DFT results

Formula & Symmetry & Functional & Volume [Å³/atom] & observed \\
\hline
CrC$_{6}$O$_{6}$ & No. 62 & PET-OMATPES (a learned potential that was trained on r2SCAN), at its own relaxed structure and not DFT's & 15.2 & volume 15.90 Å³/atom (diffraction) \\
alpha-quartz-type GaAsO$_{4}$ & No. 152 & r2SCAN0 & 13.7 & volume 13.61 Å³/atom (173 K, diffraction) \\
CsGdZnTe$_{3}$ & No. 63 & HSEsol & 35.9 & volume 35.98 Å³/atom (153 K, diffraction) \\
delta-AuSn & P63/mmc & GGA-PBE & 23.9 & volume 22.35 Å³/atom (diffraction) \\
rock-salt VN & No. 225 & r2SCAN+rVV10 & 8.9 & volume 8.82 Å³/atom (293 K, diffraction) \\
Ti$_{3}$GeC$_{2}$ MAX phase & - & PBE+D3 & 12.0 & - \\
HoPt2 & Fd-3m & MACE-MPA-0 (a learned potential that was trained on PBE), at its own relaxed structure and not DFT's & 18.8 & volume 18.19 Å³/atom (diffraction) \\
karrooite (MgTi$_{2}$O$_{5}$) & - & MACE-MPA-0 (a learned potential that was trained on PBE), at its own relaxed structure and not DFT's & 11.7 & volume 11.37 Å³/atom (diffraction) \\
NaVSi$_{2}$O$_{6}$ & No. 15 & revTPSS & 10.8 & volume 10.67 Å³/atom (diffraction) \\
Na$_{2}$In$_{2}$GeSe$_{6}$ & No. 9 & rev-vdW-DF2 & 28.9 & volume 28.33 Å³/atom (293 K, diffraction) \\
CoNb$_{2}$O$_{6}$ & No. 60 & r2SCAN0 & 11.2 & volume 11.32 Å³/atom (diffraction) \\
MoSi2-type Hf$_{2}$Cu & No. 139 & GGA-PBEsol & 18.1 & volume 18.64 Å³/atom (diffraction) \\